InGaS3 (space group P63/mmc) was studied in DFT (PBE), where its a equals 4.018 angstrom, its cell parameter along the c axis equals 15.61 angstrom, its volumetric mass density equals 4.271 g/cm^3 and its ⟨d<sub>NN</sub>⟩ equals 2.482 angstrom.
InGaPAs (space group P3m1) (+1.2% biaxial strain in the (0001) plane) was studied in DFT-LDA, where its atomic volume equals 23.9 Å³ per atom.
Ti<sub>4</sub>NbN<sub>5</sub> (space group R-3m) was studied in SevenNet-0 (machine-learned potential), where its elastic modulus C<sub>44</sub> equals 180.5 GPa.
Within DFT (PBEsol), nickel(II) selenide (space group P6<sub>3</sub>/mmc) (in the unit cell of NiS) is found to have a ⟨d<sub>NN</sub>⟩ of 2.340 angstrom and a mean bond length between the Se site and its 6 nearest neighbours of 2.340 angstrom.
Within DFT-LDA, Ge<sub>2</sub>Bi<sub>2</sub>STe<sub>4</sub> (space group Cm) (remark: doubtful: it includes the strain energy of another functional's geometry) is found to have a heat of formation of -0.07 eV atom⁻¹.
Ge<sub>2</sub>Al<sub>2</sub>Te<sub>5</sub> (space group P-3m1) was studied in DFT-LDA, where its bulk modulus K equals 40 GPa.
Experiment gives unstrained LuAu3Al7 (R-3c) a = 7.991, c = 20.913 Å (diffraction). LuAu<sub>3</sub>Al<sub>7</sub> (space group R-3c) (uniaxial strain ∥ [11-20]: -0.5%) was studied in r2SCAN meta-GGA, where its a equals 8.015 angstrom, its cell parameter along the c axis equals 20.91 angstrom, its volumetric mass density equals 8.203 g/cm^3, its ⟨d<sub>NN</sub>⟩ equals 2.626 angstrom, its minimum first-shell distance around Lu equals 3.205 angstrom and its longest Lu–neighbour distance in the first coordination sphere equals 3.348 angstrom.
Mg3SeTe2 (space group P-6m2) was studied in MACE-MPA-0 (machine-learned potential), where its heat of formation equals -0.88 eV atom⁻¹.
As measured, Si3N4 (P63/m) has a volume of 10.42 Å³/atom (diffraction). Within PET-OMat-S+D3(BJ) (machine-learned potential), γ-Si3N4 (space group Fd-3m) is found to have an atomic volume of 8.3 Å³ per atom.
Within PBE0@PBE, AgNa4Cl5 (space group Immm) (-4.5% biaxial strain in the (001) plane) is found to have a calculated E<sub>g</sub>^dir of 5.632 eV.
Within DFT (PBE), Ti3Ta5C4 (space group P3m1) is found to have an atomic volume of 13.5 Å³ per atom.
KLaSiS<sub>4</sub> (space group P2<sub>1</sub>/m) (uniaxial strain ∥ [100]: -1.5%) was studied in DFT (PBEsol), where its atomic volume equals 24.9 Å³ per atom.